DFT results

Within r2SCAN, cubic VTi$_{7}$N$_{8}$ (No. 225) is found to have a dν/dP of the highest-wavenumber mode of 3.1 cm-1/GPa, a Grueneisen coefficient of the highest-lying vibrational mode of 1.47, a minimum Grüneisen coefficient of vibrational modes with wavenumbers of at least 50 cm-1 of 1.07 and a B of 288 GPa. DyGe2Ru2 (I4/mmm) was studied in r2SCAN, where its per-axis rms displacement of Dy atoms from equilibrium at 0 K equals 0.037 Å, its per-axis rms displacement of Ru atoms from equilibrium at 0 K equals 0.033 Å and its per-axis rms displacement of Ge atoms from equilibrium at 0 K equals 0.037 Å. Within r²SCAN and r²SCAN+rVV10, tetragonal Ga$_{2}$SrTe$_{4}$ (No. 97) is found to have an optical dielectric constant of 8.39, an ionic part of the relative permittivity of 4.59, an index of refraction of 2.90, an optical anisotropy Δn of 0.479, a reflectivity below the band gap of 0.237 and an electronic polarizability α$_{e}$ of 38.7 Å³ per formula unit. tetragonal LaTeCl (No. 129) was studied in r²SCAN+rVV10, where its largest phonon frequency in the Brillouin zone equals 256 cm⁻¹, its highest long-wavelength LO phonon frequency ω$_{LO}$ equals 247 cm⁻¹, its phonon band center equals 128 cm⁻¹, its Debye temperature from the mean phonon frequency equals 245 K, its largest gap in the phonon spectrum equals 0 cm⁻¹ and its zero-point energy (ZPE) equals 23.7 meV atom⁻¹. Within r2SCAN, tetragonal ZnPr$_{2}$BaS$_{5}$ (No. 140) is found to have a volume of 24.0 A^3/atom. In experiments on ZnPr2BaS5 (I4/mcm), the volume is 23.47 Å³/atom (diffraction). Within r²SCAN+rVV10, trigonal V$_{2}$Pd$_{3}$S$_{8}$ (No. 164) is found to have a per-axis rms displacement of Pd atoms from equilibrium at 0 K of 0.042 Å, a per-axis rms displacement of V atoms from equilibrium at 0 K of 0.045 Å and a per-axis rms displacement of S atoms from equilibrium at 0 K of 0.057 Å. Ba2Bi (I4/mmm) was studied in PBEsol + SOC, where its ω$_{p}$ (E ∥ a) equals 2.2 eV and its plasma energy along the c axis equals 0.66 eV. Within r2SCAN, tetragonal Pt$_{2}$Li$_{5}$H$_{9}$ (No. 140) is found to have a per-axis rms displacement of Li atoms from equilibrium at 298 K of 0.173 Å, a per-axis rms displacement of Pt atoms from equilibrium at 298 K of 0.098 Å and a per-axis rms displacement of H atoms from equilibrium at 298 K of 0.187 Å. Within r2SCAN, rhombohedral AlZnAsSe (No. 160) (remark: signs depend on the cell's orientation) is found to have a piezoelectric coefficient d$_{15}$ of 1.3 pC/N, a piezoelectric coefficient d$_{22}$ of 0.4 pC/N, a piezoelectric coefficient d$_{31}$ of 0.5 pC/N and a piezoelectric coefficient d$_{33}$ of 0.3 pC/N. Within r²SCAN+rVV10 and r²SCAN, tetragonal Pb$_{2}$CsCl$_{5}$ (No. 140) is found to have a wavenumber ν̃ of the most intense IR line of 86 cm⁻¹, an intensity of the strongest IR band of 736 km/mol, a summed IR intensity ΣI_IR of 1486 km/mol and an ω$_{LO}$,max of 221 cm⁻¹. Within r²SCAN+U and HSE06, rhombohedral CrAlSc$_{2}$O$_{6}$ (No. 146) is found to have a square of the largest thickness-shear coupling factor k of 3.9 %, a maximum effective transverse piezoelectric coefficient e$_{31}$,f of 0.67 C m⁻² and a highest piezoelectric harvester figure of merit of 3.4 GPa. orthorhombic Ba$_{3}$Pb$_{2}$B$_{3}$O$_{9}$Br (No. 20) was studied in r2SCAN, where its square of the largest thickness-shear coupling factor k equals 0.5 %, its maximum effective transverse piezoelectric coefficient e$_{31}$,f equals 0.18 C m⁻² and its highest piezoelectric harvester figure of merit equals 0.26 GPa.